{"formula": "AgCd2GaS4", "sg": "I-42m", "experimental value": "AgCd2GaS4 (orthorhombic, Pmn21): optical gap = 2.15 eV (300 K); AgCd2GaS4 (Pmn21): band gap = 2.28 eV (single crystal, 297 K, optical absorption edge)", "xc": "HSE", "calculated least direct gap [eV]": 2.10, "calculated band gap with spin-orbit coupling [eV]": 2.09}
{"formula": "tetragonal Rb2CaSnO4", "sg": "I-4", "xc": "HSE", "calculated least direct gap [eV]": 4.32, "calculated band gap with spin-orbit coupling [eV]": 4.31, "calculated least direct gap with spin-orbit coupling [eV]": 4.31}
{"formula": "trigonal CsNiGaF6", "sg": "P312", "xc": "r2SCAN+U", "calculated least direct gap [eV]": 5.44}
{"formula": "monoclinic C11H21N3", "sg": "Cc", "xc": "r2SCAN+rVV10", "calculated least direct gap [eV]": 3.63}
{"formula": "orthorhombic BaMnF4", "sg": "Cmc2_1", "xc": "HSE", "calculated least direct gap [eV]": 5.27}
{"formula": "C18H12O14Y2", "sg": "P-1", "xc": "r2SCAN+rVV10", "calculated least direct gap [eV]": 3.27}
{"formula": "orthorhombic CsK2Sn2Cl7", "sg": "Imm2", "xc": "HSE", "calculated least direct gap [eV]": 2.84, "calculated band gap with spin-orbit coupling [eV]": 2.73, "calculated least direct gap with spin-orbit coupling [eV]": 2.73}
{"formula": "YCd2NpO6", "sg": "R3", "xc": "r2SCAN+U", "calculated least direct gap [eV]": 1.92, "calculated band gap with spin-orbit coupling [eV]": 1.44}
{"formula": "monoclinic NaLu(CO3)2", "sg": "C2/c", "xc": "HSE", "calculated least direct gap [eV]": 6.75, "calculated band gap with spin-orbit coupling [eV]": 6.66}
{"formula": "trigonal CaSn2Te3", "sg": "P-3m1", "xc": "HSE", "calculated least direct gap [eV]": 0.92, "calculated band gap with spin-orbit coupling [eV]": 0.71, "calculated least direct gap with spin-orbit coupling [eV]": 0.71}
{"formula": "rhombohedral Li6OCl4", "sg": "R-3c", "xc": "HSE", "calculated least direct gap [eV]": 5.78, "calculated band gap with spin-orbit coupling [eV]": 5.76}
{"formula": "rhombohedral PtBr", "sg": "R-3m", "xc": "r2SCAN+rVV10", "calculated least direct gap [eV]": 1.07, "calculated band gap with spin-orbit coupling [eV]": 0.79}
{"formula": "rhombohedral Sr2AuP", "sg": "R3m", "xc": "r2SCAN+rVV10", "calculated least direct gap [eV]": 0.62, "calculated band gap with spin-orbit coupling [eV]": 0.45}
{"formula": "monoclinic Li2PaTiS4", "sg": "P2/m", "xc": "HSE", "calculated least direct gap [eV]": 0.88}
{"formula": "tetragonal Cs4PoO5", "sg": "I4", "xc": "HSE", "calculated least direct gap [eV]": 2.74, "calculated band gap with spin-orbit coupling [eV]": 2.77, "calculated least direct gap with spin-orbit coupling [eV]": 2.77}
{"formula": "orthorhombic KCeCoSe3", "sg": "Cmcm", "xc": "HSE", "calculated least direct gap [eV]": 1.52}
{"formula": "AcGaSe3", "sg": "C2/m", "xc": "HSE", "calculated least direct gap [eV]": 2.29, "calculated band gap with spin-orbit coupling [eV]": 2.10, "calculated least direct gap with spin-orbit coupling [eV]": 2.10}
{"formula": "KCuTiSe3", "sg": "P21/m", "xc": "HSE", "calculated least direct gap [eV]": 0.81, "calculated band gap with spin-orbit coupling [eV]": 0.69, "calculated least direct gap with spin-orbit coupling [eV]": 0.77}
{"formula": "CeVO4F", "sg": "C2/m", "xc": "HSE", "calculated least direct gap [eV]": 3.03, "calculated band gap with spin-orbit coupling [eV]": 2.87, "calculated least direct gap with spin-orbit coupling [eV]": 2.95}
{"formula": "tetragonal RbNdSi(CN2)4", "sg": "I-4", "xc": "HSE", "remark": "4f levels left out", "calculated least direct gap [eV]": 5.55}
{"formula": "triclinic C4H6N4O4", "sg": "P-1", "xc": "HSE", "calculated least direct gap [eV]": 4.18, "calculated band gap with spin-orbit coupling [eV]": 4.15}
{"formula": "orthorhombic Ba8Mn8O23", "sg": "Amm2", "xc": "HSE", "calculated least direct gap [eV]": 3.27}
{"formula": "monoclinic Cs2TcCl4F2", "sg": "C2/m", "xc": "HSE", "calculated least direct gap [eV]": 3.31}
{"formula": "monoclinic LiAgInF5", "sg": "C2/c", "xc": "HSE", "calculated least direct gap [eV]": 4.10, "calculated band gap with spin-orbit coupling [eV]": 4.00}